Calculated properties

SCAN gives C4 Nb1 Ti1 W2 in Pmm2, no. 25 a theoretical band gap of 0.00 eV.
PBE0@PBE predicts that ordered In₀.₇₅Al₀.₂₅N in Pm, no. 6 ((100)-plane biaxial strain: -1.5%) has a theoretical band gap of 1.98 eV.
r²SCAN gives La1 O4 Pb1 Sc1 in I4mm, no. 107 (+1.5% axial strain in the [001] direction) a theoretical band gap of 2.36 eV.
revPBE gives ordered W₀.₅Mo₀.₅N in P3̄m1, no. 164 ((112̄0)-plane biaxial strain: -2%) a theoretical band gap of 0.00 eV.
HSE06@PBE predicts that ordered Mg₀.₅Zn₀.₅O in Pmn2₁, no. 31 ((001) biaxial strain, ε∥ = +1%, ε⊥ = 0) has a theoretical band gap of 3.45 eV. When Mg0.5Zn0.5O (alloy) is measured, the band gap is 4.5 eV (film, metastable solid solution).
PBE predicts that Mo4CoNi in R-3m (at 1.5 GPa) has a theoretical band gap of 0.00 eV.
PBEsol gives ordered ScIn₀.₅Ga₀.₅O₃ in P6̄m2, no. 187 a theoretical band gap of 2.15 eV.
LDA predicts that ordered InAs₀.₅Sb₀.₅ in Cc, no. 9 has a theoretical band gap of 0.00 eV. Experimentally, InAs0.5Sb0.5 (alloy, zinc blende, F-43m) has a band gap of 0.11 eV (film, 5 K, magneto-infrared transmission).
PW91 gives 1H-CaAlSi ((0001)-plane biaxial strain: +0.5%) a theoretical band gap of 0.00 eV. In the lab, unstrained CaAlSi (P-6m2) shows a band gap of 0 eV (a metal, no gap).
HSEsol gives cubic SrTiO3 in Pm-3m a theoretical band gap of 3.18 eV. Experimentally, SrTiO3 (Pm-3m) has a band gap of 3.26 eV (an indirect gap, at a low temperature, by optical absorption, on a single crystal).
GW (G₀W₀@PBE) gives InGaO3 in R-3 a theoretical band gap of 3.07 eV. Measurements on InGaO3 (β-Ga2O3 type, C2/m) find a band gap of 3.3 eV (approximate).
r2SCAN0 gives ordered Zr₀.₅Ti₀.₅O₂ in P4̄m2, no. 115 (pressure: 10 GPa) a theoretical band gap of 5.05 eV. Experiment gives Zr0.5Ti0.5O2 (alloy, Pbcn) at ambient pressure a band gap of 3.65 eV (diffuse reflectance at room temperature).